{"compound": "Au₅Cu₃", "space_group": "P4/mmm", "method": "EAM (force field)", "c44 [GPa]": 60.84, "isotropic Poisson ratio (VRH)": 0.384, "longitudinal wave velocity of the polycrystalline aggregate [km/s]": 3.393, "v_t (polycrystal) [km/s]": 1.473, "Debye temperature derived from elastic moduli [K]": 200.6}
{"compound": "NiCu₅Al₄", "space_group": "P3m1", "method": "EAM (force field)", "remark": "without LO-TO splitting", "highest-frequency Γ mode without LO–TO splitting [cm^-1]": 282}
{"compound": "In₇GaP₅Sb₃", "space_group": "R3m", "method": "r2SCAN+SOC", "cell volume per atom [Å^3/atom]": 28.3}
{"compound": "MoSn4", "space_group": "I-42m", "method": "PET-OMat-S (machine-learned potential)", "cell volume per atom [Å^3/atom]": 24.6}
{"compound": "Zr₄As₃O", "space_group": "Cmmm", "method": "SOGGA", "formation energy per atom [eV per atom]": -1.34}
{"compound": "LaGaN₂", "space_group": "P3₁21", "method": "DD-r2SCANH", "theoretical energy band gap [eV]": 4.01}
{"compound": "Eu₂InBi₅", "space_group": "I4/mmm", "method": "r²SCAN", "remark": "not the ground state", "formation energy per atom [eV per atom]": -0.52}
{"compound": "BaSr₄Mg₄", "space_group": "I4/mmm", "method": "GGA-PBEsol", "bulk modulus B_0 [GPa]": 18}
{"compound": "Cs₂H₂SSe", "space_group": "P1̄", "system": "external pressure of 1.5 GPa", "method": "HSE", "absorption edge at α = 10 μm⁻¹ [eV]": 5.030, "reflectivity R(λ = 589 nm) [%]": 9.521, "n(589 nm)": 1.893, "589 nm extinction coefficient": 0.000, "n(193 nm)": 2.300, "193 nm extinction coefficient": 0.807}
{"compound": "YFeGa", "space_group": "P4/nmm", "system": "+2% biaxial strain in the (110) plane", "method": "WC", "cell volume per atom [Å^3/atom]": 19.0}
{"compound": "SmTlTe2", "space_group": "R-3m", "method": "PET-OMat-S (machine-learned potential)", "formation energy per atom [eV per atom]": -1.09}
{"compound": "theta-Al₂Cu", "system": "uniaxial strain ε = -1.5% along [100]", "experiment": "unstrained Al2Cu (I4/mcm): volume 14.96 Å³/atom (diffraction)", "method": "HSE", "cell volume per atom [Å^3/atom]": 14.7}